First-principles data

Measurements on S1 Sn1 (Pnma) find a band gap of 1.16 eV (orthorhombic (GeS-type, Pnma), single crystal, 20 K, x-polarised optical absorption).
Q: What does HSE06@PBE give for S1 Sn1 (space group Pnma, No. 62)?
A: The theoretical band gap Eg is 0.97 eV.

Task: estimate the PBE result for Li4H3O3I (space group P21/m).
Answer: theoretical density 2.255 g/cm^3, avg. NN distance rNN 1.495 Å, cell parameter a 5.517 Å, b-axis lattice constant 7.888 Å, length of lattice vector c 6.973 Å and conventional unit cell angle β 93.21 degrees

Q: What does PBEsol give for Bi1 Zn1 (space group Pbca, No. 61) ((001) in-plane biaxial strain of +3%)?
A: The DOS near EF (about ±0.4 eV) is 0.174 states/eV per atom, the strain energy Es is 10.27 meV/atom and the average of the two in-plane principal stresses (tension taken as positive) is 2.005 GPa.

When BiOBr (P4/nmm) is measured, the volume is 20.64 Å³/atom (diffraction).
Q: What does rev-vdW-DF2 give for matlockite-type BiOBr?
A: The atomic volume is 21.2 A^3/atom.

Q: What does PET-OMat-S (machine-learned potential) give for Au1 Fe1 Si2 (space group Pmn21, No. 31)?
A: The heat of formation is -0.08 eV per atom.

Task: estimate the PBE result for ordered Hf0.5Ti0.5MoC2 (space group C2/m, No. 12) (-3% uniaxial strain parallel to [010]).
Answer: DOS near EF (about ±0.2 eV) 0.277 states/eV per atom, strain energy Es 15.07 meV/atom and σ_uniaxial (tensile > 0) -15.32 GPa

Q: What does HSE06@PBE give for Lu1 O7 Si2 Y1 (space group C2, No. 5) (ε_biax = +1.6% in the (001) plane, all other strains zero)?
A: The theoretical min. direct gap is 6.328 eV.

Q: What does PET-MAD-S 1.6 (machine-learned potential) give for GeSb2Te4 (space group I-4m2)?
A: The atomic volume is 31.8 A^3/atom.

Experimentally, N1 Nb1 (Fm-3m) has a C44 of 117 GPa (295 K, neutron scattering), a Poisson's ratio of 0.26 (sound velocity) and a Debye temperature of 363 K (calorimetric, heat capacity). Experimentally, N1 Nb1 (hexagonal epsilon-N1 Nb1, P63/mmc) has a longitudinal speed of sound of 8.77 km/s (ceramic, 300 K, ultrasonic interferometry) and a transverse speed of sound of 4.91 km/s (ceramic, 300 K, ultrasonic interferometry).
Q: What does r2SCAN give for N1 Nb1 (space group Fm-3m, No. 225)?
A: The elastic constant C33 is 654.1 GPa, the elastic constant C44 is 80.84 GPa, the VRH Poisson's ratio is 0.321, the longitudinal sound velocity vl (polycrystalline) is 7.777 km s⁻¹, the polycrystalline transverse sound velocity is 3.995 km s⁻¹ and the Debye temperature derived from elastic moduli is 603.9 K.

Task: estimate the PBEsol result for C1 Cr2 N2 Zr1 (space group I4mm, No. 107).
Answer: atomic volume 9.9 A^3/atom

Q: What does PET-OMat-S (machine-learned potential) give for ordered Zr0.5Ti0.5NbSi2 (space group Pmm2, No. 25) (at 2.5 gigapascals) (remark: doubtful: the cell's symmetry or starting geometry may have kept it from a lower structure)?
A: The atomic volume is 16.0 A^3/atom.

Q: What does PBEsol give for C1 Hf1 N1 W1 (space group P3m1, No. 156)?
A: The cell parameter a is 2.971 Å, the length of lattice vector c is 5.762 Å, the theoretical density is 14.64 g/cm^3 and the avg. NN distance rNN is 2.203 Å.

Q: What does PBE+D3 give for PbGeCS (space group P3m1) (-0.5% biaxial strain in the (0001) plane)?
A: The atomic volume is 20.7 A^3/atom.

Task: estimate the MACE-MPA-0 (machine-learned potential) result for Cu1 Ni2 (space group I4/mmm, No. 139) ((001) in-plane biaxial strain of +1%).
Answer: atomic volume 11.4 A^3/atom

Task: estimate the SevenNet-0+D3(BJ) (machine-learned potential) result for Ba2BiTaO6 (space group R-3) (-1.6% biaxial strain in the (0001) plane).
Answer: strain energy Es 5.161 meV/atom and average of the two in-plane principal stresses (tension taken as positive) -3.194 GPa

Task: estimate the r2SCAN+D3(BJ) result for ordered Ga0.5Al0.5P (space group R3m, No. 160) ((0001) in-plane biaxial strain of -3%).
Answer: atomic volume 19.4 A^3/atom